Computed values

MnIr (Pmma) / PBEsol+SOC / total magnetic moment per atom 0.0 Bohr magnetons per atom
Co₃Ni₂PdPt₆ (P1̄, no. 2) / vdW-DF-cx / total magnetic moment per atom 0.8 Bohr magnetons per atom
Co₆Cr₃GaIn₂ (Immm, no. 71) / vdW-DF-cx / total magnetic moment per atom 0.8 Bohr magnetons per atom
Cu₂NiO₄Si (P2/m, no. 10), uniaxial strain ε = -1.6% along [001] / DFT (PBEsol) / total magnetic moment per atom 0.2 Bohr magnetons per atom
CrGa2S4 (P-3m1), -1.5% biaxial strain in the (0001) plane / hybrid DFT (HSE06) / total magnetic moment per atom 0.6 Bohr magnetons per atom
CuSeO3 (P-1), at 2 GPa / r2SCAN+D3(BJ) (remark: not the ground state) / total magnetic moment per atom 0.2 Bohr magnetons per atom [experimental value: CuSeO3 (Pnma) at ambient pressure: saturation moment per atom 0.14 μB (powder, magnetometry)]
Al₃CoNiTi (I4/mmm, no. 139) / PBEsol+SOC / total magnetic moment per atom 0.1 Bohr magnetons per atom
F₆MnRb₂Ta (Fm3̄m, no. 225) / PBEsol+U (remark: doubtful: a reported test of magnetic order or of stability may not show what is said of it) / total magnetic moment per atom 0.2 Bohr magnetons per atom
Mg₂O₈OsRu (P2, no. 3) / DFT (r2SCAN) / total magnetic moment per atom 0.2 Bohr magnetons per atom
Fe₅W₃ (R32, no. 155) / DFT (PBEsol) / total magnetic moment per atom 0.8 Bohr magnetons per atom
PdNi2Ga (P4/mmm), -1.6% biaxial strain in the (110) plane / DFT (PBEsol) / total magnetic moment per atom 0.2 Bohr magnetons per atom
La2Co8AlGa (Immm) / hybrid DFT (HSE06) / total magnetic moment per atom 1.3 Bohr magnetons per atom
CrFe₅Ir₂N₂ (I4/mmm, no. 139) / DFT (r2SCAN) (remark: doubtful: two programs disagree under PBEsol) / total magnetic moment per atom 1.3 Bohr magnetons per atom
Ir₄Mn (I4/m, no. 87) / DFT (PBEsol) (remark: not the ground state) / total magnetic moment per atom 0.4 Bohr magnetons per atom
VZn₃ (P6₃/mmc, no. 194) / DFT-LDA / total magnetic moment per atom 0.2 Bohr magnetons per atom
Rb3Cr3Te5S (Cm) / DFT (r2SCAN) / total magnetic moment per atom 0.8 Bohr magnetons per atom